{"formula": "Mo2N", "sg": "I41/amd", "xc": "PBE", "ΔEf [eV atom⁻¹]": -0.3, "measured": "formation enthalpy -81.89 kJ/mol (powder, 298 K, combustion calorimetry)"}
{"formula": "Ba3LaCu3NiO8", "sg": "C2/c", "xc": "r2SCAN", "ΔEf [eV atom⁻¹]": -2.0}
{"formula": "RbAuTeO₆", "sg": "Imma, No. 74", "xc": "r2SCAN", "ΔEf [eV atom⁻¹]": -0.8}
{"formula": "Y₄AsP₂", "sg": "C2/c, No. 15", "xc": "PBE", "ΔEf [eV atom⁻¹]": -1.4}
{"formula": "Hf₂CoRhAs₂", "sg": "R3m, No. 160", "xc": "r2SCAN", "ΔEf [eV atom⁻¹]": -0.9}
{"formula": "BaPb₃", "sg": "Pm3̄m, No. 221", "xc": "r2SCAN", "ΔEf [eV atom⁻¹]": -0.5, "measured": "BaPb3 (R-3m): formation enthalpy -176 kJ/mol"}
{"formula": "Ta2CoB5", "sg": "Cmcm", "xc": "r2SCAN", "ΔEf [eV atom⁻¹]": -0.6}
{"formula": "chalcopyrite silver gallium selenide", "xc": "r2SCAN", "ΔEf [eV atom⁻¹]": -0.5, "measured": "formation enthalpy -239.4 kJ/mol (298 K, EMF)"}